First-principles data

Formula	Space group	Method	Result	experiment
Ti<sub>5</sub>C<sub>2</sub>N<sub>3</sub>	#12	PET-OMat-S (machine-learned potential)	shear modulus (VRH average) 183.1 GPa; Young's modulus E in the Hill approximation 440.7 GPa; polycrystalline Poisson's ratio ν (Hill average) 0.203; longitudinal wave velocity of the polycrystalline aggregate 9.768 km s⁻¹; shear sound speed (polycrystalline) 5.962 km s⁻¹; θ<sub>D</sub>^el 914.7 K	Ti5C2N3 (alloy, Fm-3m): Young's modulus = 459 GPa (298 K, sound velocity), Poisson's ratio = 0.212 (298 K, sound velocity); TiC0.40N0.60 (rocksalt (B1), Fm-3m): shear modulus = 200 GPa (ceramic, 300 K, surface Brillouin scattering)
In2GaAlO6	R3	MACE-MPA-0+D3(BJ) (machine-learned potential)	shear modulus (VRH average) 84.46 GPa; Young's modulus E in the Hill approximation 218.1 GPa; single-crystal elastic constant C11 333.7 GPa; single-crystal elastic constant C12 153.6 GPa; single-crystal elastic constant C13 98.07 GPa; single-crystal elastic constant C33 238.8 GPa	-